Benchmark for YbAl2Si2 (P-3m1)

Lattice constant a. Calculations give 4.137 Å with r2SCAN. Experiment gives 4.156 Å (powder, X-ray diffraction) and 4.144 Å (295 K, powder X-ray diffraction).

Lattice constant c. Calculations give 6.773 Å with r2SCAN. In the lab it is 6.914 Å (powder, X-ray diffraction) and 6.915 Å (295 K, powder X-ray diffraction).